Calculated properties

crystal; symmetry; system; theory; result; lab value
ordered W₀.₅Mo₀.₅S₁.₅Se₀.₅; P3m1, No. 156; uniaxially strained by -4.5% along [0001], zero transverse strain; PBE+D3(BJ); "ΔE vs. the undeformed cell 10.65 meV/atom; uniaxial stress (tension positive) -4.595 GPa"; -
Hf5CN4; R-3m; +1.5% uniaxial strain along [1-100]; PET-MAD-S 1.6 (machine-learned potential); "ΔE vs. the undeformed cell 2.378 meV/atom; uniaxial stress (tension positive) 4.454 GPa"; -
Y3GaN4; P3m1; -; DFT-PBE; "unit-cell parameter a 3.766 angstrom; unit-cell parameter c 10.82 angstrom; volumetric mass density 4.903 g cm⁻³; average nearest-neighbor distance 2.162 angstrom; shortest center-to-vertex distance in the Ga coordination polyhedron 1.934 angstrom; first-shell Ga bond distance (max.) 1.934 angstrom"; -
h-boron nitride; -; -2% [11-20] uniaxial strain; GFN1-xTB (tight binding); calculated E_g (direct) 3.415 eV; BN (hexagonal layered, P63/mmc): smallest direct gap = 6.36 eV (film, 300 K, photocurrent excitation spectroscopy)
Mg₃CdZn₂Se₆; P3m1, No. 156; at the lattice parameters of Mg₃CdZn₂S₆; DFT-r2SCAN; calculated bandgap energy 2.3 eV; -
WTi₃Si₄; Pmm2, No. 25; -; PW91; electronic density of states near the Fermi level (within about 0.2 eV) 0.483 states/eV per atom; -
CoPt₂NiSi₄; Pm, No. 6; biaxially strained by -3% in the (010) plane, cell otherwise fixed; DFT-PBEsol; calculated bandgap energy 0.0 eV; -
BAlAsSb; R3m, No. 160; -; DFT (LDA); calculated bandgap energy 0.7 eV; -
In2Ga2SeTe3; Pmm2; at 1.5 GPa; DFT-PBEsol; "first-shell Ga bond distance (max.) 2.966 angstrom; ΔV/V_0 -2.636 %"; -
ordered InTe₀.₅Se₀.₅; P-6m2, No. 187; ε_biax = +3% in the (0001) plane; DFT-HSE06; calculated bandgap energy 0.2 eV; -
CaMnSe₂; I4₁/amd, No. 141; -; DFT-PBEsol; maximum local spin moment 4.412 μB; -
MnFe3Ni3Co; Pmm2; at 9 GPa; WC; net magnetic moment μ 1.7 μB/atom; -
ordered Si₀.₅Ge₀.₅; P3m1, No. 156; -; DFT-PBE; "volumetric mass density 3.816 g cm⁻³; average nearest-neighbor distance 2.402 angstrom; unit-cell parameter a 3.952 angstrom; unit-cell parameter c 12.96 angstrom; mean bond length between the Si site and its 4 nearest neighbours 2.407 angstrom"; -
Ba2TiTaO6; P4/mmm; +2% biaxial strain in the (001) plane; DFT-PBE; "electronic density of states near the Fermi level (within about 0.2 eV) 0.248 states/eV per atom; ΔE vs. the undeformed cell 10.48 meV/atom; ⟨σ_∥⟩ (tension positive) 6.283 GPa"; -
ScInO₃; R3c, No. 161; ε_biax = -0.5% in the (10-10) plane; DFT-r2SCAN; calculated E_g (direct) 3.538 eV; -
ordered Mg₀.₂₅Cd₀.₂₅Zn₀.₅Se; Pm, No. 6; ε_biax = +1.6% in the (001) plane; DFT-PBE; average volume per atom 26 Å^3/atom; -